Calculated properties

* α-Al2O3: PBE0 (remark: of the electrons alone, at long wavelengths) refraction index 1.74, double refraction 0.00558 [experiment: refractive index = 1.77 (sapphire, visible), size of the birefringence = 0.0082 (corundum, at 589 nm)]
* EuB6 (space group Pm-3m): DFT (PBEsol) net spin moment 0.97 μB per atom [experiment: saturation moment per atom = 1 μB (cubic hexaboride)]